{"compound": "lithium beryllium chromium oxide LiBeCr4O8", "space_group": "F-43m, cubic", "method": "r²SCAN+U", "remark": "the magnetic order is undecided", "largest local moment [Bohr magnetons]": 2.33, "saturation magnetisation μ_0M_s [T]": 0.45, "absolute DOS spin polarization at EF [%]": 100, "ferromagnetic stabilization energy relative to the lowest competing magnetic order [meV per magnetic atom]": -35}
{"compound": "Rb2Fe2O3Se", "space_group": "R32", "method": "r²SCAN", "V/N [Å³/atom]": 21.3}
{"compound": "calcium praseodymium lead nitride Ca2PrPbN", "space_group": "P4/mmm, tetragonal", "method": "GGA-PBE", "density [g/cc]": 5.95, "ΔE vs. competing phases [meV/atom]": -50, "density of states at the Fermi level [per eV per atom]": 0.05}
{"compound": "potassium magnesium beryllium fluoride KMgBe3F9", "space_group": "R3, rhombohedral", "method": "r²SCAN", "V/N [Å³/atom]": 14.1}
{"compound": "Ni4BH3", "space_group": "C2/m, monoclinic", "method": "r²SCAN", "V/N [Å³/atom]": 6.9}
{"compound": "ferric oxychloride", "space_group": "Pmn2_1, orthorhombic", "method": "r²SCAN+U", "largest local moment [Bohr magnetons]": 3.74, "saturation magnetisation μ_0M_s [T]": 0.00, "ferromagnetic stabilization energy relative to the lowest competing magnetic order [meV per magnetic atom]": -213}
{"compound": "Ba2ScBi6", "space_group": "Fm-3m", "method": "r²SCAN+rVV10", "V/N [Å³/atom]": 33.9}
{"compound": "yttrium copper sulfide Y3Cu7S8", "space_group": "P3m1, trigonal", "method": "GGA-PBE", "ΔEf [eV/atom]": -0.95}
{"compound": "SrB6O10", "space_group": "P1", "method": "r²SCAN", "V/N [Å³/atom]": 8.0}
{"compound": "scandium vanadium nitride ScVN2", "space_group": "P6_3/mmc, hexagonal", "method": "r²SCAN", "net magnetization [μB/atom]": 0.00}
{"compound": "uranium scandium phosphide USc2P", "space_group": "P2_1/c, monoclinic", "method": "r²SCAN", "ΔEf [eV/atom]": -0.64}
{"compound": "iron cobalt beryllium silicide FeCoBeSi", "space_group": "P4/nmm, tetragonal", "method": "GGA-PBE", "density [g/cc]": 6.51, "ΔE vs. competing phases [meV/atom]": -13, "cohesive energy per atom [eV/atom]": 5.06, "density of states at the Fermi level [per eV per atom]": 0.67}
{"compound": "thallium scandium bromide Tl3ScBr6", "space_group": "R-3, rhombohedral", "method": "r²SCAN+rVV10", "net magnetization [μB/atom]": 0.00}
{"compound": "gamma-manganese(III) oxyhydroxide", "method": "GGA-PBEsol", "ΔEf [eV/atom]": -1.46, "expt.": "formation enthalpy -1.5 eV/atom (monoclinic, 298 K)"}
{"compound": "intermetallic FrCs4AgBi2", "space_group": "R-3m, rhombohedral", "system": "temperature: 300, doping: 20", "method": "r²SCAN", "complexity factor (n-type, 10²⁰ carriers/cm³, 300 K)": 0.7, "ratio of the maximum n-type power factor along the best axis to the worst-axis power factor at the same carrier concentration and 300 K": 1.0, "Nv*K* for holes (p = 10²⁰ cm⁻³, T = 300 K)": 2.7, "thermoelectric power factor (PF) anisotropy ratio, best/worst axis, with hole doping optimised for the best axis (T = 300 K)": 3.0}
{"compound": "rubidium barium copper carbide RbBa2CuC6", "space_group": "P-6m2, hexagonal", "method": "HSE06", "ΔEf [eV/atom]": 0.25}
{"compound": "uranium neptunium tungsten boride UNpWB6", "space_group": "Pbam, orthorhombic", "method": "r²SCAN", "largest local moment [Bohr magnetons]": 2.97, "ferromagnetic stabilization energy relative to the lowest competing magnetic order [meV per magnetic atom]": -19.1}
{"compound": "TlMg2Br6", "space_group": "P-1", "method": "r²SCAN+rVV10", "ΔEf [eV/atom]": -1.28}
{"compound": "barium nickel tetrafluoride", "space_group": "Cmc2_1, orthorhombic", "method": "r²SCAN linear response", "magnon band width W_mag (linear-response method) [meV]": 46, "Weiss constant θ from linear-response Jij [K]": -176, "magnon velocity from linear response [km s⁻¹]": 23.3}
{"compound": "monoclinic cesium trichlorostannate", "space_group": "P2_1/c, monoclinic", "method": "r²SCAN", "calculated band gap [eV]": 3.39, "expt.": "optical gap 3.33 eV (at room temperature, by UV-visible absorption spectroscopy, on a powder)"}
{"compound": "GeAsH4Cl3", "space_group": "P1, triclinic", "method": "r²SCAN+D4", "density [g/cc]": 2.64}
{"compound": "Li4NiCrN4", "space_group": "P2/c", "method": "r²SCAN", "density [g/cc]": 3.11, "ΔE vs. competing phases [meV/atom]": 209, "cohesive energy per atom [eV/atom]": 3.79}
{"compound": "intermetallic Ba2Rh9In7", "space_group": "P6/mmm, hexagonal", "method": "r²SCAN", "density [g/cc]": 8.96, "ΔE vs. competing phases [meV/atom]": 30, "cohesive energy per atom [eV/atom]": 4.30, "density of states at the Fermi level [per eV per atom]": 0.49}
{"compound": "intermetallic CeRh2Hg", "space_group": "Fm-3m, cubic", "method": "GGA-PBE", "calculated band gap [eV]": 0.00}
{"compound": "CrAsS", "space_group": "P2_1/c, monoclinic", "method": "r²SCAN", "V/N [Å³/atom]": 17.9}
{"compound": "caesium hexachlorogermanate", "space_group": "Fm-3m, cubic", "method": "G0W0 with the Bethe-Salpeter equation (from r²SCAN)", "calculated optical bandgap at the G0W0/BSE level [eV]": 3.72, "lowest direct exciton energy (G0W0+BSE) [eV]": 3.72, "calculated exciton binding energy Eb accounted for in the optical band gap [eV]": 1.30}
{"compound": "cerium copper silicide Ce2CuSi3", "space_group": "P6/mmm, hexagonal", "method": "r²SCAN", "density [g/cc]": 5.81, "cohesive energy per atom [eV/atom]": 5.06, "density of states at the Fermi level [per eV per atom]": 0.54}
{"compound": "Ba2SrCl6", "space_group": "P-62m", "method": "HSE06", "calculated min. direct gap [eV]": 5.66}
{"compound": "manganese nickel antimonide Mn3Ni8Sb5", "space_group": "Pm-3m, cubic", "system": "transition: Curie", "method": "PBE force theorem, mean field", "MFA Curie temperature from force-theorem Jij [K]": 336}
{"compound": "cesium manganese iodide Cs2MnI6", "space_group": "Fm-3m, cubic", "method": "GGA-PBE", "net magnetization [μB/atom]": 0.00}
{"compound": "intermetallic MnIr", "space_group": "I4_1/amd, tetragonal", "method": "r²SCAN", "net magnetization [μB/atom]": 0.00}
{"compound": "lead manganese niobium oxide Pb2MnNbO6", "space_group": "I2_12_12_1, orthorhombic", "method": "r²SCAN+rVV10", "ΔEf [eV/atom]": -2.07}